Simulation summary

r²SCAN run on Mg4HfN4 (Cmcm) finished: volume = 12.9 Å3/atom
r²SCAN+rVV10 run on BaCaCdSb2 (#36) finished: volume = 32.8 Å3/atom
r²SCAN run on Nb5Si3 (I4/mcm) finished: volume = 16.1 Å3/atom [experimental value: volume = 15.91 Å³/atom (diffraction)]
HSE06 run on LiBTe2 (I-42d) finished: volume = 23.1 Å3/atom
r²SCAN+rVV10 run on AgCsTe (#160) finished: volume = 38.8 Å3/atom
r²SCAN+rVV10 run on C4Na (#12) finished: volume = 16.0 Å3/atom
r²SCAN run on B4GeMo3 (#187) finished: volume = 10.5 Å3/atom
r²SCAN+rVV10 run on AgCd2InS4 (#82) finished: volume = 24.6 Å3/atom
r²SCAN run on AlCu7Zn2 (#38) finished: volume = 12.0 Å3/atom
r²SCAN run on In2P12Zn15 (#15) finished: volume = 19.3 Å3/atom
HSE06 run on monoclinic GaAlO3 (C2/m) finished: volume = 9.8 Å3/atom
r²SCAN+rVV10 run on AgInMg2S4 (#65) finished: volume = 18.7 Å3/atom
r²SCAN run on ordered KSn0.5Si1.5As3 (#15) finished: volume = 26.8 Å3/atom
HSE06 run on FeO6OsPb2 (#146) finished: volume = 12.5 Å3/atom
r²SCAN run on AlN2SiTi4 (#59) finished: volume = 12.6 Å3/atom
r²SCAN+rVV10 run on Bi2GaI4 (#113) finished: volume = 37.5 Å3/atom